Simulation summary

SevenNet-l3i5 (machine-learned potential) run on Ba2Ga2O5 [C2/m] finished: B0 = 86 GPa
GGA-PBEsol run on rhombohedral sodium bismuth sulfide (NaBiS2) [#160] finished: static dielectric constant ε0 = 35.1
HSE run on tetragonal BiCu2LiS4 [#121] finished: θD^el = 260.4 K
PET-OMat-S (machine-learned potential) run on monoclinic ZrO2 [P21/c], -1.2% uniaxial strain along [010] finished: orientation-averaged phonon thermal conductivity at 300 K = 8.717 W/(m·K), directionally averaged lattice thermal conductivity at 300 K without isotope scattering = 8.795 W/(m·K); vs experiment: unstrained ZrO2 (monoclinic, P21/c): thermal conductivity = 7.1 W/(m K) (ceramic, 298 K)
r²SCAN run on trigonal In3Ni2 [#164], under uniaxial strain of -0.8% in the [11-20] direction (remark: without LO-TO splitting) finished: highest phonon wavenumber at q = 0 (without LO–TO splitting) = 207 cm-1
GGA-PBEsol run on FeCo2Sn4 [I4/mmm] finished: E_f = 0.11 eV per atom
GGA-PBEsol run on orthorhombic AlMoTi2 [#40] finished: B0 = 151 GPa
rev-vdW-DF2 run on PbF4 [I4/mmm], +0.5% biaxial strain in the (001) plane finished: a = 4.355 angstrom, D_calc = 6.200 g/cm^3, ⟨dNN⟩ = 2.065 angstrom, shortest bond length from Pb to its first coordination sphere = 1.990 angstrom, first-shell Pb bond distance (max.) = 2.178 angstrom, out-of-plane strain ε⊥ for the (001) orientation = -0.057 %; vs experiment: unstrained PbF4 (I4/mmm): a = 4.254 Å (powder, Guinier-de Wolff X-ray diffraction), density = 6.7 g/cm³ (293 K)
GGA-PBEsol run on rhombohedral GaInN2 [#160], biaxially strained by -1% in the (0001) plane finished: total energy per atom referenced to zero strain = 3.028 meV/atom, mean in-plane stress σ∥ (positive = tensile) = -3.237 GPa
PET-MAD-S 1.6 (machine-learned potential) run on tetragonal Al3LaMg4 [#123] finished: B0 = 50 GPa
rVV10 run on rhombohedral ytterbium oxychloride (YbOCl) [#166], pressure: 6 GPa (remark: doubtful: two programs disagree under rVV10; without LO-TO splitting) finished: highest phonon wavenumber at q = 0 (without LO–TO splitting) = 459 cm-1
AM05 run on monoclinic CuRhTi [#15], biaxially strained by +4.5% in the (010) plane finished: average DOS within approximately ±0.2 eV of the Fermi level = 0.566 states/eV per atom
MACE-MPA-0 (machine-learned potential) run on orthorhombic MoZrSi4C6 [#25] (remark: without LO-TO splitting) finished: highest phonon wavenumber at q = 0 (without LO–TO splitting) = 788 cm-1
GGA-PBEsol run on trigonal Zn2MoTa3C2 [#156] (remark: without LO-TO splitting) finished: highest phonon wavenumber at q = 0 (without LO–TO splitting) = 704 cm-1
HISS run on rhombohedral SnMo3W3Ge [#146], keeping the Nb3Mo3SnGe lattice finished: average DOS within approximately ±0.2 eV of the Fermi level = 0.432 states/eV per atom
mTASK run on Al4PAs3 [P-4m2] finished: average electron effective mass = 0.30 m_0